DFT results

trigonal GaIn2NSb2 (space group P3m1)
functional: DFT-LDA
calculated VBM–CBM gap: 0.00 eV

CdMnTe2 (space group Pmm2), on the lattice of CdZnTe2
functional: HISS
calculated VBM–CBM gap: 2.04 eV
measured: unstrained CdMnTe2 (alloy, F-43m): band gap 2.2 eV (293 K, optical absorption edge)

cubic AuInSc (space group F-43m)
functional: r2SCAN meta-GGA
calculated VBM–CBM gap: 0.00 eV

cubic IrMgPbSc (space group F-43m), same cell size and shape as MgScIrSn
functional: DFT (PBEsol)
calculated VBM–CBM gap: 0.32 eV

Nb2O5 (space group C2/m), +2% uniaxial strain along [001]
functional: HSE06 hybrid DFT
calculated VBM–CBM gap: 4.03 eV
measured: unstrained Nb2O5 (amorphous): band gap 3.4 eV

hexagonal AlAuLa (space group P-62m)
functional: HSE06 hybrid DFT
calculated VBM–CBM gap: 0.00 eV

orthorhombic Ba2O3Sr (space group Cmcm), P = 4.5 GPa
functional: HSE06 hybrid DFT
calculated VBM–CBM gap: 3.98 eV

Ba2InPO6 (space group Fm-3m), +2.25% biaxial strain in the (001) plane
functional: TASK
calculated VBM–CBM gap: 1.84 eV

Sr2SnO4 (space group Cmce)
functional: HSE06 hybrid DFT
calculated VBM–CBM gap: 4.61 eV
measured: optical gap 4.6 eV (roughly, at an unstated temperature, by optical absorption)

triclinic LiS (space group P-1), same cell size and shape as LiSe
functional: DFT-LDA
calculated VBM–CBM gap: 1.51 eV

tetragonal MoNi4 (space group I4/m), (001) in-plane biaxial strain of -3%
functional: AM05
calculated VBM–CBM gap: 0.00 eV
measured: unstrained MoNi4 (I4/m): band gap 0 eV (metallic, no gap)

monoclinic ordered Sn0.5Si0.125Ge0.375 (space group Cm)
functional: BEEF-vdW
calculated VBM–CBM gap: 0.00 eV

monoclinic Cu2GeMgSSe3 (space group Cm), P = 2 GPa
functional: AM05
calculated VBM–CBM gap: 0.36 eV

TiVTaS6 (space group P3m1)
functional: DFT-LDA
calculated VBM–CBM gap: 0.00 eV

AlLaNi2As2 (space group P-3m1)
functional: HSE06 hybrid DFT
calculated VBM–CBM gap: 0.00 eV

orthorhombic InO3Y (space group Pnma), P = 4.5 GPa
functional: HSE06 hybrid DFT
calculated VBM–CBM gap: 4.50 eV
measured: InO3Y (P63cm) at ambient pressure: band gap 3.8 eV (powder, diffuse reflectance edge)

Ca2Ge (space group Fm-3m), -0.75% biaxial strain in the (001) plane
functional: r2SCAN meta-GGA
calculated VBM–CBM gap: 0.76 eV

tetragonal BaN2Zr (space group P4/nmm)
functional: DD-PBE0
calculated VBM–CBM gap: 2.06 eV
measured: band gap 1.97 eV (polycrystal, optical absorption edge)

CsCl-type AlRh, -2% strain applied along the [110] axis
functional: HSE06 hybrid DFT
calculated VBM–CBM gap: 0.00 eV

rhombohedral ordered Zn0.5Mg0.5Se0.25Te0.75 (space group R3m), -1% strain applied along the [11-20] axis
functional: HSE06 hybrid DFT
calculated VBM–CBM gap: 2.38 eV

tetragonal La2SbTe (space group P4/mmm)
functional: HSE06 hybrid DFT
calculated VBM–CBM gap: 0.00 eV

tetragonal AuCuSb2Se4 (space group I-4)
functional: HSE06 hybrid DFT
calculated VBM–CBM gap: 0.74 eV

trigonal AsGaIn5Sb5 (space group P3m1)
functional: revM06
calculated VBM–CBM gap: 1.36 eV

monoclinic Pt3S4SeTe (space group Cm)
functional: rVV10
calculated VBM–CBM gap: 0.00 eV

monoclinic CsPb2RbSTe2 (space group Cm)
functional: TPSS
calculated VBM–CBM gap: 1.07 eV

WZ AlAs
functional: HSE06 hybrid DFT
calculated VBM–CBM gap: 2.41 eV
measured: AlAs (F-43m): band gap 2.15 eV (300 K)

KAsF6 (space group R-3), on the lattice of KPF6
functional: HSE06 hybrid DFT
calculated VBM–CBM gap: 8.29 eV

W2MoS6 (space group Cm), +1.2% biaxial strain in the (001) plane
functional: HSE06+D3(BJ)
calculated VBM–CBM gap: 1.36 eV

Y6Al2N (space group Fm-3m)
functional: HSE06 hybrid DFT
calculated VBM–CBM gap: 0.00 eV

phenacite-type Ge3N4
functional: DFT-LDA
calculated VBM–CBM gap: 2.24 eV

trigonal ordered InP0.5As0.5 (space group P3m1), (0001) in-plane biaxial strain of +1.2%
functional: HSEsol
calculated VBM–CBM gap: 0.67 eV

Hf2CuRh (space group P4/mmm)
functional: DFT-LDA
calculated VBM–CBM gap: 0.00 eV